compound; symmetry; case; theory; remark; result; observed
2H-silicon carbide; -; started as wurtzite; GFN1-xTB (tight binding); -; total-energy difference E − E_P3m1 22.90 meV atom⁻¹; -
tetragonal CuBiSeO; P4/nmm; -2% biaxial strain in the (110) plane; HSE06; -; computed energy gap 1.22 eV; unstrained CuBiSeO (ZrCuSiAs type, P4/nmm): band gap 0.8 eV
monoclinic SbB2N3; Cm; -; MACE-MPA-0 (machine-learned potential); -; ΔEf -0.54 eV/atom; -
trigonal GaB3As2Sb2; P3m1; +0.8% uniaxial strain along [0001]; GGA-PBEsol; -; mean strain normal to the load axis -0.092 %; -
hexagonal AlHf4GeC2; P-6m2; -; LDA; -; computed energy gap 0.00 eV; -
orthorhombic ZrGe3O8; C222; -; GGA-PBE; doubtful: it includes the strain energy of another functional's geometry; ΔEf -1.95 eV/atom; -
wurtzite magnesium telluride; P63mc; -1.5% biaxial strain in the (0001) plane; GGA-PBE; -; minimum optical phonon frequency ω_min at the Γ point (imaginary modes negative) 38.12 1/cm; -
tetragonal FeAl3Co4; P4/mmm; +3% biaxial strain in the (100) plane; LDA; doubtful; "density of electronic states g(E) within roughly 0.2 eV on either side of the Fermi level 0.385 states/eV per atom; spin polarization near the Fermi level 29.24 %"; -
trigonal GaInN2; P3m1; -; GW (G0W0 from LDA); -; computed minimum direct band gap 1.014 eV; In0.5Ga0.5N (alloy, wurtzite, P63mc): band gap 1.75 eV (film, 295 K, optical absorption)
hexagonal TaN (tantalum nitride); P63/mmc; -; LDA; -; volume per atom 10.4 Å³/atom; volume 9.89 Å³/atom (diffraction)
tetragonal PbSnNa2I6; P4/mmm; -; PET-OMAD-S (machine-learned potential); -; volume per atom 46.5 Å³/atom; -
TiNbSi4; Amm2; -; r2SCAN+rVV10; -; computed energy gap 0.00 eV; -
orthorhombic Ni2CoB3; Amm2; -; GGA-PBEsol; -; density of electronic states g(E) within roughly 0.4 eV on either side of the Fermi level 0.409 states/eV per atom; -
cubic CdIn2S4; -; -; LAK; -; electron band mass 0.18 m_0; electron mass 0.19 m_e (single crystal, density-of-states mass from Seebeck and Hall measurements)
hexagonal HgMg3; P63/mmc; -; GGA-PBE; -; ΔEf -0.16 eV/atom; HgMg3 (phase not stated): formation enthalpy -84.5 kJ/mol (298 K, Knudsen effusion mass spectrometry)
CaCu5-type Cu5Sr; P6/mmm; -; GGA-PBEsol; -; "ρ_calc 7.290 g/cm³; average nearest-neighbor distance 2.570 angstrom; cell length a 5.181 angstrom; c lattice constant 3.972 angstrom; average distance from the Sr site to its 18 nearest neighbors 3.173 angstrom"; a = 5.261, c = 4.058 Å (diffraction)